formula, symmetry, case, theory, result, measured
NpRbCsO4, "I4mm, #107", -, HSE06, calculated minimum direct band gap 3.39 eV, -
RuBiSbO6, "P-31c, #163", 99Ru Mössbauer spectroscopy, r2SCAN, "δIS (Ru, rel. to Ru metal) -0.26 mm/s; quadrupole coupling eQV_zz at the Ru site -1.43 mm/s; zz component of the Ru electric-field-gradient tensor in its principal axis system -18.5 ×10²¹ V/m²; EFG asymmetry parameter η at the Ru site 0.00", -
AgY4La3, "P4/mmm, #123", -, r2SCAN, DOS(EF) 0.75 per eV per atom, -
YbSbO4, "P-1, #2", -, r2SCAN, ΔE_hull 0.0 meV atom⁻¹; energy of cohesion 5.10 eV/atom; crystal density 8.16 g/cm^3; DFT+SOC formation energy -2.452 eV/atom, -
Cu4IrNi4, "I4/mmm, #139", -, r2SCAN, calculated fundamental gap including spin–orbit effects 0.00 eV, -
BiTeCl, P3m1, -, r2SCAN+rVV10, ΔE_hull 0.0 meV atom⁻¹; energy of cohesion 2.84 eV/atom; crystal density 6.24 g/cm^3; DFT+SOC formation energy -0.641 eV/atom, "BiTeCl (P63mc): formation enthalpy -165.2 kJ/mol (298 K, from decomposition vapour pressure data)"
Pt2ZrMg, "Fm-3m, #225", -, r2SCAN, mean Mg Bader volume 5.4 Å3; mean Zr Bader volume 12.6 Å3; mean Pt Bader volume 25.6 Å3, -
Co6Ge2P, "P-62m, #189", -, r2SCAN, Ge magnetic moment -0.04 Bohr magnetons, -
BaRuSi, Cmcm, -, r2SCAN+rVV10, magnetization 0.020 T; spin polarisation P(EF) 9 %, -
strontium nitride fluoride, "R-3m, #166", -, r2SCAN, number of electrons in occupied 2p states per N atom 4.9; normalized first moment of the occupied N 2p projected density of states about the VBM -0.35 eV; number of electrons in occupied 2p states per F atom 5.8; normalized first moment of the occupied F 2p projected density of states about the VBM -6.08 eV, -
FeMn3RbO8, "Cm, #8", -, r2SCAN+U, electron effective mass along [010] 2.9 m_0; effective electron mass in the a direction 6.3 m_0, -
PdRhGe2, "Pmc2_1, #26", -, r2SCAN, absorption cross section per unit volume of a small sphere in water from 400 to 700 nm 11 μm²/μm³; absorption cross section per unit volume of a small sphere in water from 700 to 1350 nm 4.2 μm²/μm³, -